Computed values

When TiTaNbN3 [C2] is calculated with r2SCAN, the lattice constant a is 5.310 Å, the lattice constant b is 9.345 Å, the lattice constant c is 3.058 Å, the density is 9.732 g/cm³ and the mean distance to the nearest neighbour is 2.139 Å.

We ran PBEsol on CoCuSbAs [P3m1] and found that its lattice constant a is 3.816 Å, its lattice constant c is 5.074 Å, its density is 8.283 g/cm³ and its mean distance to the nearest neighbour is 2.440 Å.

We ran PBE+U on Rh₃MnO₆ [Cmmm] and found that its lattice constant a is 7.206 Å, its lattice constant b is 10.08 Å and its lattice constant c is 3.118 Å.

We ran PBEsol on Hg₂AsI [R3m] (ε_biax = +0.8% in the (0001) plane) and found that its lattice constant a is 4.537 Å, its lattice constant c is 22.75 Å, its density is 7.406 g/cm³, its mean distance to the nearest neighbour is 2.682 Å, its shortest distance from As to its first shell of neighbours is 2.531 Å and its longest distance from As to its first shell of neighbours is 2.622 Å.

When PdCuAuAl [F-43m] (at p = 5 GPa) is calculated with PBEsol, the lattice constant a is 6.094 Å, the density is 11.56 g/cm³, the mean distance to the nearest neighbour is 2.639 Å and the mean distance from the Al site to its 8 nearest neighbours is 2.639 Å.

We ran PBE on Sc₃CoC₄ [Immm] (ε_biax = -1% in the (001) plane) and found that its lattice constant a is 3.392 Å, its lattice constant b is 4.294 Å, its lattice constant c is 12.02 Å, its density is 4.585 g/cm³, its mean distance to the nearest neighbour is 1.863 Å and its shortest distance from Co to its first shell of neighbours is 2.057 Å. When Sc3CoC4 (orthorhombic high-temperature phase, Immm) is measured, a = 3.395, b = 4.373, c = 11.993 Å (powder X-ray diffraction, on the paper's own axes).

We ran PBEsol on Ge₂SiN₄ [P2₁/m] (+1% [100] uniaxial strain) and found that its lattice constant a is 7.992 Å, its lattice constant b is 3.031 Å, its lattice constant c is 7.936 Å, its density is 4.569 g/cm³, its mean distance to the nearest neighbour is 1.786 Å and its shortest distance from Si to its first shell of neighbours is 1.735 Å.

When ordered Si₃.₅Ge₀.₅C₃ [R3m] (at p = 6 GPa) is calculated with rev-vdW-DF2, the lattice constant a is 3.036 Å, the lattice constant c is 60.18 Å, the density is 3.540 g/cm³, the mean distance to the nearest neighbour is 1.909 Å, the shortest distance from Si to its first shell of neighbours is 1.861 Å and the longest distance from Si to its first shell of neighbours is 1.895 Å.

We ran PBEsol on AuCu₂ [I4/mmm] and found that its lattice constant a is 3.045 Å, its lattice constant c is 8.588 Å, its density is 13.51 g/cm³, its mean distance to the nearest neighbour is 2.535 Å and its shortest distance from Cu to its first shell of neighbours is 2.483 Å.

When ordered Mg₀.₅Zn₀.₅Cl₂ [P-4m2] (+1% [110] uniaxial strain) is calculated with r2SCAN+D3(BJ), the lattice constant a is 3.767 Å, the density is 2.612 g/cm³, the mean distance to the nearest neighbour is 2.308 Å, the shortest distance from Zn to its first shell of neighbours is 2.285 Å, the longest distance from Zn to its first shell of neighbours is 2.285 Å and the mean transverse strain is -0.518 %.

When LuBa2Cu3O6 [P4/mmm] (-2.4% biaxial strain in the (001) plane) is calculated with r2SCAN, the lattice constant a is 3.731 Å, the lattice constant c is 12.20 Å, the density is 7.201 g/cm³, the mean distance to the nearest neighbour is 2.032 Å, the shortest distance from Ba to its first shell of neighbours is 2.704 Å and the longest distance from Ba to its first shell of neighbours is 2.960 Å. Experimentally, unstrained LuBa2Cu3O6 (P4/mmm) has a = 3.84, c = 11.841 Å (diffraction).

We ran PBE on RuNi₂AgAl₄ [R-3m] and found that its lattice constant a is 4.224 Å, its lattice constant c is 21.04 Å, its density is 6.653 g/cm³, its mean distance to the nearest neighbour is 2.528 Å, its shortest distance from Al to its first shell of neighbours is 2.501 Å and its longest distance from Al to its first shell of neighbours is 3.122 Å.